Computed values

Within PBEsol+D3(BJ), the rocksalt rubidium fluoride (001) surface in Fm3̄m (film thickness 8.4 Å) is found to have an ionisation energy of 5.4 eV. A 2D sheet of 3R-tungsten disulphide in R3m (3L) was studied in HSE06 hybrid DFT (remark: doubtful), where its ionisation energy equals 5.4 eV. Measurements on WS2 (R3m) find an ionisation energy of 5.74 eV (film, 1 layer). The (100) surface of orthorhombic ZnSiN2 in Pna21 (7.9 Å film) was studied in HSE06@PBE, where its ionisation energy equals 6.6 eV. A 2D sheet of In₃AlGa₂S₆ was studied in PBE+D3 (remark: doubtful), where its ionisation energy equals 6.6 eV. Within r2SCAN+D3(BJ), a 2D sheet of InGaSeTe in P3m1 (3L) (remark: doubtful) is found to have an ionisation energy of 5.2 eV. the GaAlAs₂ (112̄0) surface in P3m1 (film thickness 4.0 Å) was studied in DFT (PBE), where its ionisation energy equals 5.7 eV. A 2D sheet of GaAlTe₂ in P3m1 (2L) was studied in HSE06@PBE (remark: doubtful), where its ionisation energy equals 4.9 eV. A 2D sheet of AlB₃N₄ was studied in LAK, where its ionisation energy equals 5.8 eV. Within HSE06@PBE, a 2D sheet of Sn₂SSe in P2₁/m (2L) is found to have an ionisation energy of 4.5 eV. The (100) surface of KLaTi2O6 in I-42m (8.2 Å film) was studied in r2SCAN+rVV10, where its ionisation energy equals 6.4 eV. A 2D sheet of chromium silicon telluride (CrSiTe₃) in R3̄ (2L) was studied in r2SCAN meta-GGA, where its ionisation energy equals 5.2 eV. Within r2SCAN meta-GGA, the tetragonal tin(II) fluoride (001) surface (film thickness 10.2 Å) is found to have an ionisation energy of 5.7 eV.